First-principles data

formula & symmetry & case & measured & method & remark & result \\
\hline
AgGeON & Pmc2$_1$ & - & - & HSE06 & - & calculated band gap 2.00 eV \\
Lu$_5$Co$_2$B$_6$ & R$\bar{3}$m & - & - & r2SCAN & - & shear modulus G 83 GPa; Young modulus 201 GPa \\
Y$_4$Co$_4$Ga & C2/m & - & - & r2SCAN & - & imaginary part of the interband dielectric function averaged over 800–2500 nm 33.2; volume-normalized absorption cross-section of a small spherical particle in water, averaged over λ = 700–1350 nm 5.4 μm² per μm³; volume-normalized absorption cross-section of a small spherical particle in water, averaged over λ = 400–700 nm 16.4 μm² per μm³ \\
ordered Mg$_{0.8}$Zn$_{0.2}$Se & R3m & - & - & r2SCAN+rVV10 & - & E$_f$ -1.31 eV atom⁻¹ \\
GdVO4 & I41/amd & - & thermal conductivity 11.37 W/(m K) (zircon type, along c) & Boltzmann equation in r2SCAN & without scattering by spins & max-to-min anisotropy ratio of the phonon thermal conductivity at room temperature from r²SCAN BTE calculations 1.24; lattice thermal conductivity along the least conductive direction at room temperature (r2SCAN) 7.51 W/(m K); κ$_l$,avg (300 K, phonon BTE, r2SCAN) 8.11 W/(m K) \\
Sc$_2$S$_3$ & Fddd & - & - & HSE06 & - & lattice thermal conductivity along the most conductive direction at room temperature from the Boltzmann transport equation with HSE06 5.35 W/(m K) \\
(C5H6N5)2Cl2·H2O & P2/c & wavelength: 589 & - & HSE06 & - & HSE06 refractive index at 589 nm 1.78; Δn at 589 nm (HSE06 bands) 0.287 \\
Ni2ZrGe & Pnma & - & - & r2SCAN & - & volume per atom 14.3 A^3/atom \\
L10 MnAl & - & - & MnAl (L1_0, P4/mmm): saturation magnetisation 0.704 T (298 K); MnAl (τ, P4/mmm): ordered moment 1.94 μB (for Mn) & r2SCAN & - & site magnetic moment (max.) 3.17 μB; μ_0M_s 0.00 T; abs((N_↑ − N_↓)/(N_↑ + N_↓)) at E$_F$ 0.00 %; energy of the lowest non-ferromagnetic order relative to the ferromagnetic state -47 meV per magnetic atom \\
Mg4Sb2O9 & P-3c1 & - & - & HSE06 & - & E$_f$ -2.21 eV atom⁻¹ \\
Ti$_4$BN$_2$ & Cmcm & - & - & r2SCAN & - & crystal density 4.94 g/cm^3; E$_{hull}$ (compound itself excluded from the hull) 51 meV/atom; atomization energy per atom 6.33 eV atom⁻¹; Fermi-level density of states 0.36 per eV per atom \\
Ca4PdO6 & R-3c & (11-20) surface & - & r2SCAN+rVV10 & - & E$_{vac}$ − E$_{VBM}$ 4.31 eV \\
Ti4GaSn & P-6m2 & gap: HSE06, wavelength: 193, period: 100, width: 30, height: 150 & - & an index that was given by hand & with an index that was given by hand & WGP extinction ratio at 193 nm 9.2 dB; WGP transmittance at 193 nm 24 %; film refractive index at 193 nm 0.93; 193 nm k value of the film 1.78 \\
ZrGe & Cmcm & - & - & r2SCAN & - & E$_f$ -0.86 eV atom⁻¹ \\
ScNiCu(210) surface & Pnma & without spin polarization & - & r2SCAN & - & E$_{vac}$ − E$_F$ 3.92 eV \\
ScAlCO & R-3m & temperature: 900, bands: hse06, carriers: electrons, doping: 19 & - & AMSET without the carriers' screening of phonons (r2SCAN's bands fitted to HSE06's, with spin-orbit coupling) & - & AMSET thermopower at n = 10¹⁹ cm⁻³ and T = 900 K -469 uV/K; AMSET-calculated power factor (PF) at 900 K, maximised over electron concentration 24.3 μW/(cm K²); n-type PF_max at 900 K (AMSET, best axis) 35.7 μW/(cm K²); ratio of the maximum n-type power factor along the best axis to the worst-axis power factor at the same carrier concentration (AMSET, 900 K) 23.5; maximum n-type thermoelectric figure of merit at 900 K for an assumed κ$_L$ 1.16 \\
NbMo$_4$(111) surface & C2/m & - & - & r2SCAN & - & E$_{vac}$ − E$_F$ 4.49 eV \\
Co$_2$ZnSn & Fm$\bar{3}$m & - & - & Meep, on r2SCAN+rVV10 & - & WGP extinction ratio at 365 nm 20.4 dB; WGP transmittance at 365 nm 68 % \\
TlGe$_3$SbTe$_5$ & R3m & - & - & HSE06 & - & calculated band gap 0.58 eV \\
double perovskite Nd$_2$MgTiO$_6$ & - & - & - & r2SCAN & - & crystal density 6.36 g/cm^3; E$_{hull}$ (compound itself excluded from the hull) -26 meV/atom \\
ZrRh & Pnma & - & volume 19.66 Å³/atom (diffraction) & r2SCAN & - & volume per atom 18.1 A^3/atom \\
RbAuS$_3$ & C2/c & - & - & r2SCAN+rVV10 & - & incompressibility 18 GPa \\
AuGaTeS & Cc & - & - & r2SCAN+rVV10 & - & largest eigenvalue of κ$_{lat}$ (r2SCAN, phonon BTE, T = 300 K) 1.12 W/(m K) \\
GeAsS & P$\bar{1}$ & - & - & r2SCAN+rVV10 & - & calculated band gap 0.74 eV \\
Hf5O2N5 & C2/m & (101) surface & - & r2SCAN & - & surface formation energy 1.49 J m-2 \\
Li$_3$Pd$_4$ & R$\bar{3}$ & - & - & r2SCAN+rVV10 & - & volume per atom 13.2 A^3/atom \\
NiPtSi$_2$(110) surface & Pmc2$_1$ & without spin polarization & - & r2SCAN & - & surface formation energy 1.44 J m-2 \\
SmAuGa3 & I4mm & - & - & r2SCAN & - & E$_f$ -0.66 eV atom⁻¹ \\
Ti3Si & P42/n & wavelength: 555, thickness: 10 & - & PBEsol & - & minimum plasma frequency over polarization directions 1.20 eV; principal plasma energy ratio ħω_p,mid/ħω_p,max 0.63; reflectance at 555 nm 51 %; plasmonic quality factor −ε$_1$/ε$_2$ at 555 nm 0.00; color coordinate L* 77; a* (+ red, − green) 1 \\
LiVO$_3$ & R$\bar{3}$ & - & LiVO3 (C2/c): density 3.005 g/cm³ (single crystal, Archimedes) & r2SCAN & - & crystal density 3.64 g/cm^3; E$_{hull}$ (compound itself excluded from the hull) 7 meV/atom; atomization energy per atom 5.48 eV atom⁻¹ \\
Ca$_2$V$_3$O$_8$ & C2/m & - & - & r2SCAN+DMFT at 600 K with no U on the anions, paramagnetic, at long wavelengths & - & static electronic refractive index (DFT+DMFT) 2.52 \\
Mg2SnO4 & P-3m1 & - & - & HSE06 & - & calculated minimum direct energy gap 3.72 eV \\